Calculated properties

- RuIr6Ga [P4/mmm], Co dopant on a Ru site (CoRu), 1 in 4: PBEsol lattice constant a 3.810 Å, lattice constant c 7.654 Å, mean distance from the doped site to its 12 nearest neighbours 2.668 Å, change in volume per atom -0.504 %
- Ba3Sr3Sn2Te8 [Pm]: LAK (remark: doubtful: it includes the strain energy of another functional's geometry) formation energy -1.46 eV per atom
- Ti4Nb3 [I4/mmm], (001) surface, 11.1 Å film: PBEsol surface energy 2.65 J/m²
- PtCu2 [P-3m1], (10-10) surface, 11.6 Å film: HSE06 theoretical band gap 0.00 eV
- CoAuSn2 [P-3m1]: PET-OMat-S (machine-learned potential) formation energy -0.14 eV per atom
- NbNO [I41md]: r2SCAN volume 13.2 Å³ per atom [measured: NbNO (P21/c): volume 10.65 Å³/atom (diffraction)]
- Mo3Ni [Pm-3n]: r2SCAN volume 14.4 Å³ per atom
- Sr2GdO4 [Pbam]: SevenNet-0 (machine-learned potential) volume 16.6 Å³ per atom
- ordered Cd0.5Zn0.5S (1 1 0) surface [Pmc21], 10.2 Å film: HISS electron affinity 3.64 eV
- wurtz-stannite Li2CdGeO4: LAK median energy of the optical transitions 10.30 eV
- HfZrTa2Se8 [Cm], Nb substituting for Ta (site 2 of 2), 1 in 4: PBEsol+DMFT largest lasting moment of a d shell in the paramagnet 0.307 μB, largest instantaneous moment of a d shell 1.729 μB
- Fe6Ga2B [P-62m]: PBEsol+DMFT largest lasting moment of a d shell in the paramagnet 1.702 μB, largest instantaneous moment of a d shell 2.261 μB